| compound | space group | case | theory | remark | result | experimental value |
|---|---|---|---|---|---|---|
| chalcopyrite CdSnAs$_{2}$ | I-42d | -0.5% isotropic strain within the (100) plane | r²SCAN+rVV10 | - | volume 27.9 Å³ per atom | - |
| SrPtGa$_{3}$ | I4mm | - | DFT-r2SCAN | - | volume 20.5 Å³ per atom | - |
| beta-PbO$_{2}$ | P4$_{2}$/mnm | +1.5% [100] uniaxial strain | MACE-MPA-0 (machine-learned potential) | without LO-TO splitting | top optical phonon 599 cm⁻¹ | unstrained PbO2 (P42/mnm): highest zone-centre phonon = 653 cm⁻¹ (Raman) |
| MgAl$_{2}$O$_{4}$ | Imma | - | DFT-PBEsol | - | energy of formation -3.00 eV per atom | MgAl2O4 (spinel, Fd-3m): formation enthalpy = -549.5 kcal/mol (298.15 K, activity-corrected Al-Mg melt equilibrium) |
| CdZnTe$_{2}$ | Cm | - | DFT-r2SCAN | - | volume 31.7 Å³ per atom | - |
| Ba$_{2}$MgIn$_{3}$ | Cm | -0.75% isotropic strain within the (001) plane | mBEEF | - | density of states within about 0.2 eV of the Fermi level 0.485 states/eV per atom | - |
| MgHg$_{2}$S$_{3}$ | P3m1 | - | CAM-B3LYP | - | elastic constant C33 101.6 GPa; elastic constant C44 18.64 GPa; Poisson's ratio (Hill average) 0.345; longitudinal speed of sound in a polycrystal 3.936 km/s; transverse speed of sound in a polycrystal 1.913 km/s; elastic Debye temperature 218.8 K | - |
| Ga$_{4}$N$_{3}$As | P3m1 | +1.5% isotropic strain within the (10-10) plane | DFT-PBEsol | - | resistivity at 300 K 52.5 μΩ cm | - |
| SnSi2O6 | Ima2 | - | optB86b-vdW | - | theoretical band gap 3.34 eV | - |
| AlSb | F-43m | +1.5% shear deformation between [110] and [001] | DSH | - | theoretical smallest direct gap 2.252 eV | unstrained AlSb (zincblende, F-43m): smallest direct gap = 2.22 eV (298 K, electroreflectance) |
| Zr$_{3}$In$_{3}$Al$_{2}$ | P-62m | - | DFT-HSE06 | without LO-TO splitting | top optical phonon 299 cm⁻¹ | - |
| Zr$_{2}$VIn$_{3}$ | R-3m | - | DFT-HSE06 | - | net moment 0.32 μB per atom | - |